compound; space group; system; lab value; method; result
PtCu; No. 123; at a pressure of 3 GPa; PtCu (rhombohedral mineral, R-3m) at ambient pressure: density = 15.63 g/cm³ (calculated from X-ray cell); DFT-PBE; "a-axis lattice constant 2.759 Å; length of lattice vector c 3.605 Å; crystallographic density Dx 15.65 g/cm3; average nearest-neighbor distance 2.656 Å; shortest Pt–neighbor distance in the first coordination shell 2.656 Å; longest Pt bond length in the first coordination shell 2.759 Å"
Cd4S3Se; No. 25; (001) in-plane biaxial strain of +1.6%; -; DFT-PBE; "a-axis lattice constant 4.305 Å; lattice parameter b 8.617 Å; length of lattice vector c 5.852 Å; crystallographic density Dx 4.779 g/cm3; average nearest-neighbor distance 2.589 Å; shortest Cd–neighbor distance in the first coordination shell 2.571 Å"
Pt2CoRuSi8; No. 10; at a pressure of 2.5 GPa; -; DFT-PBE; "a-axis lattice constant 7.032 Å; lattice parameter b 3.914 Å; length of lattice vector c 6.905 Å; crystallographic density Dx 7.201 g/cm3; average nearest-neighbor distance 2.363 Å; mean Pt-site bond distance (CN = 8) 2.498 Å"
Mg7SiN6; No. 72; (001) in-plane biaxial strain of +1.6%; -; DFT-PBE; "a-axis lattice constant 5.577 Å; lattice parameter b 10.44 Å; length of lattice vector c 11.32 Å; crystallographic density Dx 2.843 g/cm3; average nearest-neighbor distance 2.003 Å; shortest N–neighbor distance in the first coordination shell 1.769 Å"
Al6N5P; No. 156; (0001) in-plane biaxial strain of -1%; -; DFT-PBEsol; "a-axis lattice constant 3.172 Å; length of lattice vector c 15.96 Å; crystallographic density Dx 3.140 g/cm3; average nearest-neighbor distance 1.930 Å; shortest Al–neighbor distance in the first coordination shell 1.901 Å; longest Al bond length in the first coordination shell 1.918 Å"
Ge2Bi2Te5; No. 8; (010) in-plane biaxial strain of -2%; unstrained Ge2Bi2Te5 (trigonal, P-3m1): density = 7.17 g/cm³ (293 K, from X-ray cell); DFT-PBEsol; "a-axis lattice constant 13.28 Å; lattice parameter b 6.107 Å; length of lattice vector c 9.374 Å; crystallographic density Dx 7.359 g/cm3; average nearest-neighbor distance 2.869 Å; shortest Te–neighbor distance in the first coordination shell 2.751 Å"
Cd2BaSb2; No. 164; -; a = 4.77, c = 8.08 Å (single crystal, single-crystal X-ray diffraction); DFT-PBE; "a-axis lattice constant 4.872 Å; length of lattice vector c 8.156 Å; crystallographic density Dx 6.000 g/cm3; average nearest-neighbor distance 3.057 Å"
NbBiBa2O6; No. 123; at a pressure of 6 GPa; -; DFT-PBEsol; "a-axis lattice constant 4.221 Å; length of lattice vector c 8.416 Å; crystallographic density Dx 7.446 g/cm3; average nearest-neighbor distance 2.220 Å; shortest Ba–neighbor distance in the first coordination shell 2.966 Å; longest Ba bond length in the first coordination shell 2.995 Å"
NiPd2Co2Fe5; No. 38; -; -; DFT-PBEsol; "a-axis lattice constant 2.687 Å; lattice parameter b 4.141 Å; length of lattice vector c 21.43 Å; crystallographic density Dx 9.311 g/cm3; average nearest-neighbor distance 2.427 Å"
NbTiSi4; No. 38; (001) in-plane biaxial strain of -3%; -; DFT-PBE; "a-axis lattice constant 3.487 Å; lattice parameter b 3.445 Å; length of lattice vector c 14.14 Å; crystallographic density Dx 4.949 g/cm3; average nearest-neighbor distance 2.462 Å; shortest Si–neighbor distance in the first coordination shell 2.384 Å"
Sn2Ge3Te5; No. 12; (001) in-plane biaxial strain of +0.5%; -; DFT-PBEsol; "a-axis lattice constant 14.32 Å; lattice parameter b 4.298 Å; length of lattice vector c 10.46 Å; crystallographic density Dx 6.482 g/cm3; average nearest-neighbor distance 2.984 Å; shortest Ge–neighbor distance in the first coordination shell 2.953 Å"
CdZnTe2; R3m; +1% uniaxial strain along [11-20]; -; DFT-PBE; "a-axis lattice constant 4.517 Å; length of lattice vector c 22.23 Å; crystallographic density Dx 5.456 g/cm3; average nearest-neighbor distance 2.726 Å; shortest Te–neighbor distance in the first coordination shell 2.674 Å; longest Te bond length in the first coordination shell 2.854 Å"
Pt2MoSi3; No. 26; -0.75% strain applied along the [001] axis; Pt2MoSi3 (Pmc21): a = 3.484, b = 9.151, c = 5.482 Å (293 K, diffraction, on the paper's own axes); DFT-PBE; "a-axis lattice constant 3.525 Å; lattice parameter b 9.251 Å; length of lattice vector c 5.483 Å; crystallographic density Dx 10.59 g/cm3; average nearest-neighbor distance 2.450 Å; shortest Si–neighbor distance in the first coordination shell 2.401 Å"
Mn9HfO20; No. 12; -; -; PBE+U; "a-axis lattice constant 13.49 Å; lattice parameter b 6.403 Å; length of lattice vector c 7.012 Å; cell angle beta (conventional cell) 93.00 °"
TaGaCGe; No. 156; at a pressure of 1.5 GPa; -; DFT-PBEsol; "a-axis lattice constant 3.146 Å; crystallographic density Dx 8.764 g/cm3; average nearest-neighbor distance 2.171 Å"
tetragonal TlInSe2; I4/mcm; -; a = 8.075 Å, density = 7.18 g/cm³ (tetragonal, single crystal, 293 K); DFT (r2SCAN); "a-axis lattice constant 8.178 Å; length of lattice vector c 6.902 Å; crystallographic density Dx 6.866 g/cm3; average nearest-neighbor distance 2.830 Å"